First-principles data

Crystal & Symmetry & Case & Functional & Result & lab value \\
\hline
PbNi3Ti4O12 & Im-3 & - & PBE+U & heat of formation -2.6 eV per atom & - \\
ordered In$_{0.5}$Ga$_{0.5}$As$_{0.5}$Sb$_{0.5}$ & #160 & - & r²SCAN+SOC & VRH shear modulus G 31.23 GPa; isotropic Young's modulus in the Voigt–Reuss–Hill (VRH) scheme 78.73 GPa; stiffness matrix element C11 102.5 GPa; stiffness matrix element C12 34.06 GPa; stiffness matrix element C13 27.26 GPa; stiffness matrix element C33 110.5 GPa & - \\
K$_{5}$CuSe$_{3}$ & #189 & -0.75% (0001) biaxial strain & DFT-PBEsol & cell parameter a 8.575 angstrom; unit cell dimension c 4.839 angstrom; crystal density 2.672 g/cm³; nearest-neighbor distance averaged over all atoms 2.851 angstrom; shortest Se–X distance (X in the first shell) 2.384 angstrom; longest Se–neighbour distance in the first coordination sphere 2.384 angstrom & - \\
L12 Pt$_{3}$Mn & - & ferromagnetic configuration & DFT (LDA) & average volume per atom 14 Å³/atom & Pt3Mn (Pm-3m): volume = 14.83 Å³/atom (diffraction) \\